Calculated properties

CaBa2TeO6 (#225) by HSE06 → volume 14.8 Å3/atom
TlAlO2 (R32) by HSE06 → volume 15.0 Å3/atom; vs observed: TlAlO2 (R-3m): volume 14.90 Å³/atom (diffraction)
calcite-type FeBO3 by r²SCAN → volume 8.9 Å3/atom; vs observed: volume 8.95 Å³/atom (diffraction)
Be4BaO5 (#42) by r²SCAN → volume 11.3 Å3/atom
AlBa2SbO6 (#225) by r²SCAN → volume 12.7 Å3/atom
Cu2Li2NaS3 (#164) by r²SCAN+rVV10 → volume 16.9 Å3/atom
AlZnLuH (#129) by r²SCAN → volume 14.3 Å3/atom
elpasolite-type K2NaGaF6 (Fm-3m) by r²SCAN+rVV10 → volume 13.6 Å3/atom
Pb3I4Br2 (#166) by rev-vdW-DF2 → volume 40.1 Å3/atom
Sn2BiNaTe4 (#12) by r²SCAN+rVV10 → volume 32.1 Å3/atom
ZnHf4C3 (#166) by PBE → volume 14.5 Å3/atom
Cs3SbO4 (#62) by r²SCAN+rVV10 → volume 24.8 Å3/atom
BPS4 (#23) by optB86b-vdW → volume 21.5 Å3/atom; vs observed: volume 22.15 Å³/atom (diffraction)
Li2Ge4Te5 (#164) by r²SCAN+rVV10 → volume 25.2 Å3/atom
Ga5Si11As4 (#115) by r²SCAN → volume 21.3 Å3/atom
Nb2CN (P4/mmm) by r²SCAN → volume 11.0 Å3/atom